Simulation summary

With GAM, we obtain for MgPb₃O₄ (P-43m, cubic) a mean atomic volume of 20.2 Å3/atom. With rVV10, we obtain for CuAu-ordered In₀.₅Ga₀.₅P (uniaxially strained by -1% along [001]) a mean atomic volume of 23.7 Å3/atom. Calculations on wurtsalt ZnZrN₂ (P3m1, trigonal) with WC yield a mean atomic volume of 12.0 Å3/atom. With HSE06+D3(BJ), we obtain for ordered Si₀.₂₅Ge₀.₇₅S₂ (P1, triclinic) a mean atomic volume of 22.9 Å3/atom. Calculations on Y₃Lu₅O₄ (C2, monoclinic) with HSE yield a mean atomic volume of 19.2 Å3/atom. Calculations on C49 ZrSi₂ (at p = 3 GPa) with PET-OMat-S (machine-learned potential) yield a mean atomic volume of 16.4 Å3/atom. In the lab, ZrSi2 (Cmcm) at ambient pressure shows a volume of 16.71 Å³/atom (diffraction). Calculations on zinc-blende ScN with AM05 yield a mean atomic volume of 14.3 Å3/atom. In the lab, ScN (Fm-3m) shows a volume of 11.39 Å³/atom (diffraction). With GFN1-xTB (tight binding), we obtain for cubic BAs (F-43m, cubic) (uniaxially strained by -1% along [001]) a mean atomic volume of 13.0 Å3/atom. Measurements on unstrained BAs (F-43m) find a volume of 13.63 Å³/atom (diffraction). Calculations on Sc₃Al (Pm-3m, cubic) with TPSS yield a mean atomic volume of 21.2 Å3/atom. Calculations on KAuSe₂ (P4/mbm, tetragonal) ((100) in-plane biaxial strain of -2%) with BEEF-vdW yield a mean atomic volume of 29.0 Å3/atom. In the lab, unstrained KAuSe2 (P4/mbm) shows a volume of 27.16 Å³/atom (diffraction). Calculations on GdYIr3Ga (R3m) (at 12 GPa) with r²SCAN yield a mean atomic volume of 16.9 Å3/atom. Calculations on CdZn₄S₂Te₃ (R3m, rhombohedral) with MACE-MPA-0+D3(BJ) (machine-learned potential) yield a mean atomic volume of 25.9 Å3/atom. Calculations on MgZr₃P (Pm-3m, cubic) with GGA-PBEsol yield a mean atomic volume of 23.1 Å3/atom. With GGA-PBEsol, we obtain for RbICl₂ (R-3m, rhombohedral) a mean atomic volume of 32.5 Å3/atom. Calculations on In₃N₂P (P3m1, trigonal) (uniaxially strained by +1% along [11-20]) with r²SCAN yield a mean atomic volume of 18.6 Å3/atom. Calculations on Pd₃Cd (R-3m, rhombohedral) with GGA-PBEsol yield a mean atomic volume of 15.4 Å3/atom.